DFT-HSE06 predicts that AgHg2GaSeS3 (Cm, No. 8) has an atomic volume of 25 Å^3/atom.

As measured, CdAs2 (tetragonal, I4122) has a formation enthalpy of -17.5 kJ/mol (298 K). DFT-PBEsol predicts that CdAs2 (P41212) has a formation energy from the elements of 0.0 eV per atom.

HSE06+D3(BJ) gives a neutral Se interstitial (Se(i)) in WVS3Se (P3m1, No. 156) (36-site supercell, all Δμ = 0 relative to the elemental phases) (remark: doubtful: it includes the strain energy of another functional's geometry) a formation enthalpy of 1.4 eV.

DFT-HSE06 gives Mg-site Cu (CuMg) (site 2 of 3) in magnesium zinc oxide Mg5Zn3O8 (R-3m, No. 166) (doped with 6.67% copper) (remark: doubtful: the cell's symmetry or starting geometry may have kept it from a lower structure) a theoretical maximum bandgap in the neighbourhood of the Fermi energy of 3.340 eV and a theoretical E_gap (HOMO-LUMO) of 3.340 eV.

r2SCAN+SOC predicts that the (010) face of mercury zinc oxide HgZn2O3 (Fdd2, No. 43) (15.3 Å slab) has an E_vac − E_CBM of 5.2 eV.

HISS gives the lanthanum iron aluminum oxide La2FeAlO6 (I4/m, No. 87) (remark: not the ground state) a net magnetization of 0.5 μ_B/atom.

DFT-r2SCAN gives N substituting for O in Zr2O (P-3m1) (1 in 9) a ΔE_sub of 1.6 eV.

DFT-r2SCAN predicts that neutral antisite Y on the In sublattice (YIn) (site 2 of 3) in yttrium indium gallium nitride YIn6GaN8 (P-42m, No. 111) (32-site supercell, all Δμ = 0 relative to the elemental phases) has a formation enthalpy of -2.9 eV.

MACE-MPA-0 (machine-learned potential) predicts that the Cr-Ru compound Cr8Ru (I4/mmm, No. 139) has a Voigt–Reuss–Hill shear modulus of 114.1 GPa, a modulus of elasticity (Hill average) of 287.5 GPa, a C11 of 376.1 GPa, a C12 of 113.5 GPa, a C13 of 105.9 GPa and a C33 of 391.1 GPa.

r2SCAN+SOC gives a neutral vacancy on the In sublattice (VIn) in Ag-Cu-In compound Ag4CuIn (P3m1, No. 156) (periodic cell with 24 atoms) a density of electronic states g(E) within roughly 0.4 eV on either side of the Fermi level of 0.300 states/eV per atom.

TM gives the Ni-Co-Pd-Pt compound Ni2Co4PdPt (Pm, No. 6) (remark: doubtful: it includes the strain energy of another functional's geometry) a mixing energy relative to NiCo2Pd and NiCo2Pt in the P3m1 structure of -1.611 meV per atom.

DFT-HSE06 predicts that the (11-20) surface of Pt3Ni (R-3m) (8.2 Å film) has a theoretical electronic band gap of 0.0 eV.

DFT-r2SCAN predicts that KReCl5F (I4mm, No. 107) (remark: doubtful: the cell and its end members may not have kept one structure) has a mixing energy relative to KReF6 and KReCl6 in the Fm-3m structure of -14.12 meV per atom.

vdW-DF-C09 predicts that a neutral Se interstitial in GeSb2Se4 (R3m) (28-atom cell, from the pure elements) (remark: doubtful: it includes the strain energy of another functional's geometry) has a formation enthalpy of 1.8 eV.

DFT-PBEsol gives Ge-site Sn (SnGe) in Ba2GeSe4 (P21/m, No. 11) (1/4 substitution) a ΔE_sub of 0.1 eV.

DFT-r2SCAN gives the Mg-La-Y compound Mg3La4Y (P4/mmm, No. 123) an atomic volume of 33 Å^3/atom.

MVS predicts that a neutral vacancy on the S sublattice (v(S)) (site 4 of 8) in tantalum tungsten vanadium sulfide TaWV2S8 (P3m1, No. 156) (periodic cell with 36 atoms) has a density of electronic states g(E) within roughly 0.4 eV on either side of the Fermi level of 0.289 states/eV per atom, a spin polarization near E_F of -36.94 %, a total magnetization of the cell of 7.5 μ_B and a largest local spin magnetic moment μ_spin of 0.953 μ_B.

HSE03 predicts that CsVCl6 (C2/m) has a theoretical electronic band gap of 1.8 eV.

MS-PBEl predicts that the Ni-Ag-Al compound Ni2AgAl3 (P3m1, No. 156) has a density of electronic states g(E) within roughly 0.4 eV on either side of the Fermi level of 0.478 states/eV per atom.

DFT-HSE06 gives Ge substituting for Bi in Ba2LuBiO6 (R-3) (1 in 4) a theoretical maximum bandgap in the neighbourhood of the Fermi energy of 2.635 eV, a total magnetization of the cell of 1 μ_B and a largest local spin magnetic moment μ_spin of 0.142 μ_B.

DFT-HSE06 predicts that neutral antisite La on the Ru sublattice (LaRu) (7-fold site) in La-Ru-Pt compound La8Ru3Pt2 (P-1, No. 2) (periodic cell with 26 atoms) has a density of electronic states g(E) within roughly 0.4 eV on either side of the Fermi level of 0.692 states/eV per atom.

DFT-r2SCAN predicts that the (100) face of rhodium antimonide Rh2Sb (Pnma, No. 62) (11.4 Å slab) has an electron work function of 4.4 eV.

DFT-PBEsol predicts that a vanadium monoxide(100) slab (P4/nmm, No. 129) (9.8 Å slab) has a surface energy γ of 0.9 J/m2.

vdW-DF3-opt1 gives Ag substituting for Pd (site 1 of 5) in Pd12CuIn3 (P4/mmm) (1 in 24) a density of electronic states g(E) within roughly 0.4 eV on either side of the Fermi level of 0.758 states/eV per atom.

DFT-HSE06 predicts that Sb-site Sn (SnSb) in LiCu2SbSe4 (I-42m, No. 121) (1/4 substitution) has a ΔE_sub of -0.2 eV.

DFT-r2SCAN predicts that Te-site I (ITe) in Cs6OTe2 (P-3, No. 147) (1/6 substitution) (remark: doubtful: the moment doesn't fit the electron count, so bands are partly filled on this k-mesh) has a total magnetization of the cell of 0.749 μ_B and a largest local spin magnetic moment μ_spin of 0.006 μ_B.

SevenNet-0 (machine-learned potential) predicts that the (001) surface of YIrO4 (P21/c) (3.6 Å film) has a surface energy γ of 0.9 J/m2.

DFT-HSE06 gives Ir-site Pt (PtIr) in iridium(III) sulfide (Pbcn, No. 60) (1/16 substitution) a ΔE_sub of 1.4 eV.

PET-OMat-S (machine-learned potential) predicts that the (10-11) face of Ir-Ni compound Ir4Ni (R-3m, No. 166) (4.6 Å slab) has a surface energy γ of 2.5 J/m2.

Measurements on CuGaCr4S8 (F-43m) find an ordered moment of 2.47 μB (for Cr, 2 K, powder neutron diffraction). DFT-r2SCAN predicts that A-site-ordered spinel CuGaCr4S8 (remark: not the ground state) has a largest local spin magnetic moment μ_spin of 2.886 μ_B.

r2SCAN+D3(BJ) gives a sheet of DySBr (Pmmn) (1 layer) a largest local spin magnetic moment μ_spin of 4.933 μ_B.

DFT-PBEsol predicts that Cu2CdSiS2Te2 (Fmm2, No. 42) (remark: without LO-TO splitting) has a top zone-centre optical mode of 426 cm^-1.